{"formula": "Sr2CuInO3Te", "sg": "P4/nmm, No. 129", "xc": "DFT-r2SCAN", "calculated lowest direct band-gap energy E_dir [eV]": 0.524}
{"formula": "YPtSb", "sg": "F-43m, No. 216", "experiment": "band gap = 0.16 eV (high-temperature resistivity)", "xc": "DFT-PBEsol", "calculated band-gap energy [eV]": 0.36}
{"formula": "BaCd2AuZn", "sg": "I4mm, No. 107", "xc": "DFT-PBEsol", "ρ(300 K) [μΩ-cm]": 25.2}
{"formula": "NaLiMgS2", "sg": "P3m1", "xc": "PET-OMat-S (machine-learned potential)", "remark": "without LO-TO splitting", "highest Γ-point phonon frequency [cm⁻¹]": 394}